Computed values

monoclinic In3AlN4 in Cm
functional: PET-OMat-S (machine-learned potential)
remark: without LO-TO splitting
highest zone-center phonon frequency: 616 cm-1

hexagonal Ti3V2Ge3 in P6_3/mcm
functional: MACE-MPA-0 (machine-learned potential)
remark: without LO-TO splitting
highest zone-center phonon frequency: 280 cm-1

wurtzite AlN in P63mc
functional: r²SCAN
remark: without LO-TO splitting
highest zone-center phonon frequency: 740 cm-1
measured: AlN (F-43m): highest zone-centre phonon 646 cm⁻¹ (film, infrared spectroscopic ellipsometry)

tetragonal Sn2STe in P4/mmm, at 1 GPa
functional: r²SCAN
remark: without LO-TO splitting
highest zone-center phonon frequency: 104 cm-1

monoclinic Cd3ZnSe4 in Pm
functional: r²SCAN
remark: without LO-TO splitting
highest zone-center phonon frequency: 205 cm-1

trigonal HgBe3S2Se2 in P3m1
functional: SevenNet-0 (machine-learned potential)
remark: without LO-TO splitting
highest zone-center phonon frequency: 599 cm-1

trigonal CdHgSTe in P3m1, +2% biaxial strain in the (0001) plane
functional: PW91
remark: without LO-TO splitting
highest zone-center phonon frequency: 248 cm-1

Te-I
functional: LDA
remark: without LO-TO splitting
highest zone-center phonon frequency: 124 cm-1
measured: highest zone-centre phonon 144 cm⁻¹ (crystalline tellurium (helical chains), Raman spectroscopy)

tetragonal Li2SrTa2S7 in I4/mmm
functional: MACE-MPA-0 (machine-learned potential)
remark: doubtful: it relaxed to a cell whose proportions differ from the given one's by over 8%; without LO-TO splitting
highest zone-center phonon frequency: 409 cm-1

trigonal MgZnO2 in P3m1, +0.5% biaxial strain in the (0001) plane
functional: MACE-MPA-0 (machine-learned potential)
remark: without LO-TO splitting
highest zone-center phonon frequency: 502 cm-1

rhombohedral Ag2BiPO6 in R3
functional: MACE-MPA-0 (machine-learned potential)
remark: without LO-TO splitting
highest zone-center phonon frequency: 625 cm-1

tetragonal K3Cl2Br in I4/mmm, +3% uniaxial strain along [110]
functional: PBE+D3(BJ)
remark: without LO-TO splitting
highest zone-center phonon frequency: 155 cm-1

tetragonal IrAl2 in P4/mmm
functional: PBEsol
remark: without LO-TO splitting
highest zone-center phonon frequency: 380 cm-1

tetragonal Cu2PF in P-4m2
functional: vdW-DF-cx
remark: doubtful: it relaxed to a cell whose proportions differ from the given one's by over 8%; without LO-TO splitting
highest zone-center phonon frequency: 398 cm-1

anatase HfO2 in I4_1/amd
functional: PBE
remark: without LO-TO splitting
highest zone-center phonon frequency: 639 cm-1
measured: HfO2 (P21/c): highest zone-centre phonon 773 cm⁻¹ (Raman scattering)

trigonal InAlSb2 in P3m1, on the lattice of GaAlSb2
functional: PBEsol
remark: without LO-TO splitting
highest zone-center phonon frequency: 337 cm-1

trigonal Co5PtNi4 in P3m1
functional: EAM (force field)
remark: without LO-TO splitting
highest zone-center phonon frequency: 314 cm-1

trigonal ZrMoN2 in P-3m1
functional: PET-OMat-S (machine-learned potential)
remark: without LO-TO splitting
highest zone-center phonon frequency: 534 cm-1

rutile TiO2, -3% biaxial strain in the (001) plane
functional: GFN1-xTB (tight binding)
remark: without LO-TO splitting
highest zone-center phonon frequency: 736 cm-1
measured: unstrained TiO2 (rutile, P42/mnm): highest zone-centre phonon 826 cm⁻¹ (B2g, highest Raman-active mode)

3C-SiC in F-43m, +2% uniaxial strain along [110]
functional: PBEsol
remark: without LO-TO splitting
highest zone-center phonon frequency: 786 cm-1
measured: unstrained SiC (3C (zinc blende), F-43m): highest zone-centre phonon 797.5 cm⁻¹ (292 K, FTIR reflectance)

rock salt CrN
functional: revPBE
remark: not the ground state; doubtful; without LO-TO splitting
highest zone-center phonon frequency: 185 cm-1
measured: CrN (Fm-3m): highest zone-centre phonon 403 cm⁻¹ (film, 300 K, far-infrared ellipsometry)

orthorhombic TaMoRuCo in Pmmm
functional: PET-OMat-S (machine-learned potential)
remark: without LO-TO splitting
highest zone-center phonon frequency: 233 cm-1

Ge5Si in P3m1, +2% biaxial strain in the (0001) plane, other dimensions held
functional: PET-MAD-S 1.6 (machine-learned potential)
remark: without LO-TO splitting
highest zone-center phonon frequency: 378 cm-1

tetragonal ZrTiPd2Sn2 in P-4m2, at 4 GPa
functional: r²SCAN
remark: without LO-TO splitting
highest zone-center phonon frequency: 237 cm-1